In2Se5S [P1, triclinic], -1% [001] uniaxial strain
functional: rVV10
frequency of the lowest Γ-point optical mode (negative values denote imaginary frequencies): 34.48 cm^-1

Na3HgF6 [R3]
functional: r²SCAN
remark: without LO-TO splitting
ω_max(Γ): 409 cm^-1

hexagonal ZnTe [P63mc, hexagonal], +2.4% biaxial strain parallel to (10-10)
functional: vdW-DF3-opt1
volume per atom: 29.0 Å3/atom
observed: unstrained ZnTe (P63mc): volume 27.59 Å³/atom (diffraction)

Pb3CdS3Se [R3m, rhombohedral], lattice parameters set to CdHg3S3Se values
functional: sX-LDA
remark: doubtful: a control may not isolate what it is meant to, or may not be quite as described
computed electronic band gap: 0.37 eV

Cu2ZnSiSTe3 [Cm]
functional: rMS-RPBEl
hole conductivity effective mass (directional harmonic mean): 0.237 m_e

SnHfS2Se2 [Pm, monoclinic]
functional: rev-vdW-DF2
VRH shear modulus G: 16.76 GPa
isotropic Young's modulus in the Voigt–Reuss–Hill (VRH) scheme: 42.90 GPa
Poisson's ratio (Voigt–Reuss–Hill average): 0.280

LaPtNiGa [R3m]
functional: HISS+SOC
volume per atom: 19.6 Å3/atom

IrZr5 [Cmmm, orthorhombic]
functional: GGA-PBEsol
volume per atom: 19.8 Å3/atom

In4PSb3 [R3m, rhombohedral]
functional: r²SCAN
a-axis length: 4.523 Å
unit-cell parameter c: 44.38 Å
ρ: 5.420 g cm⁻³
average nearest-neighbor distance: 2.729 Å
shortest Sb nearest-neighbour distance: 2.799 Å
longest Sb bond length in the first coordination shell: 2.843 Å

Ga3Co4Mn [R-3m, rhombohedral], -1.2% biaxial strain parallel to (0001)
functional: r²SCAN
a-axis length: 3.986 Å
unit-cell parameter c: 19.95 Å
ρ: 9.070 g cm⁻³
average nearest-neighbor distance: 2.429 Å
shortest Mn nearest-neighbour distance: 2.457 Å
longest Mn bond length in the first coordination shell: 2.519 Å

InMo3 [Pm-3n, cubic]
functional: r²SCAN
ρ: 10.10 g cm⁻³
average nearest-neighbor distance: 2.624 Å
a-axis length: 5.097 Å
In-site bond length averaged over the 12 nearest neighbours: 2.849 Å

ZrRu2Si [Fm-3m]
functional: GGA-PBEsol
VRH shear modulus G: 107.6 GPa
isotropic Young's modulus in the Voigt–Reuss–Hill (VRH) scheme: 281.0 GPa
C11: 424.3 GPa
C12: 149.0 GPa
C44: 91.24 GPa

Al2GaIn3Sb6 [P-4m2, tetragonal]
functional: TM
computed direct gap Eg,dir: 0.452 eV

CuLi [Pm-3m], on the lattice of PdLi
functional: r²SCAN
average nearest-neighbor distance: 2.563 Å
Cu-site bond length averaged over the 8 nearest neighbours: 2.563 Å

RuCuGa2 [P4/mmm]
functional: HSE06
density of states within about 0.2 eV of the Fermi energy: 0.282 states/eV per atom

Li2RbSbBr6 [R-3, rhombohedral], (0001) plane strained biaxially by +1.6%, remaining dimensions unchanged
functional: r²SCAN
E_strained − E_unstrained: 2.006 meV/atom
mean in-plane stress (negative in compression): 0.557 GPa

CaP3 [C2/m]
functional: HSE06
Ca-site bond length averaged over the 10 nearest neighbours: 3.167 Å

BaSrZnGe [Amm2]
functional: PET-OMat-S (machine-learned potential)
remark: without LO-TO splitting
ω_max(Γ): 154 cm^-1

CdPb3Se4 [C2/m, monoclinic]
functional: AM05
computed electronic band gap: 0.74 eV

InSc2N3 [Immm, orthorhombic], (010) plane strained biaxially by +1.6%, remaining dimensions unchanged
functional: GGA-PBEsol
E_strained − E_unstrained: 7.928 meV/atom
mean in-plane stress (negative in compression): 6.804 GPa

Fe2MgO3 [C2/m, monoclinic]
functional: optB88-vdW
remark: not the ground state
net magnetic moment μ: 0.00 μB/atom

Ca3AsIBr2 [P4/mmm, tetragonal]
functional: MS2
computed electronic band gap: 1.81 eV

GaIn3Sb2As6 [P3m1, trigonal]
functional: GGA-PBEsol
frequency of the lowest Γ-point optical mode (negative values denote imaginary frequencies): 29.79 cm^-1

As2Se3 [C2/m, monoclinic]
functional: rVV10
volume per atom: 25.1 Å3/atom
observed: volume 23.13 Å³/atom (diffraction)

Pb2SrF6 [Immm, orthorhombic]
functional: SevenNet-0 (machine-learned potential)
remark: without LO-TO splitting
ω_max(Γ): 301 cm^-1

ZrWS3Te [P3m1]
functional: r2SCAN+rVV10
remark: without LO-TO splitting
ω_max(Γ): 369 cm^-1

Ba3SiO5 [P-43m]
functional: GGA-PBEsol
VRH shear modulus G: 30.73 GPa
isotropic Young's modulus in the Voigt–Reuss–Hill (VRH) scheme: 82.00 GPa
C11: 114.3 GPa
C12: 66.45 GPa
C44: 36.35 GPa

La6Sb3SeS2 [C2/m, monoclinic]
functional: GGA-PBEsol
bulk modulus: 67 GPa

PtAg [P4/nmm, tetragonal], 2/2 superlattice
functional: r²SCAN
ρ: 15.60 g cm⁻³
average nearest-neighbor distance: 2.793 Å
a-axis length: 2.794 Å
unit-cell parameter c: 8.260 Å
average distance between Ag and its 12 nearest neighbours: 2.858 Å
average distance between Pt and its 12 nearest neighbours: 2.816 Å

CrW2Se4Te2 [P3m1, trigonal]
functional: mTASK
remark: not the ground state; doubtful
hole conductivity effective mass (directional harmonic mean): 1.440 m_e

MoTaAsP [Imm2, orthorhombic]
functional: rSCAN
density of states within about 0.2 eV of the Fermi energy: 0.358 states/eV per atom
⟨vF⟩: 5.026 10⁵ m/s

La2Pd2PSbO2 [P4mm]
functional: GGA-PBEsol
volume per atom: 18.6 Å3/atom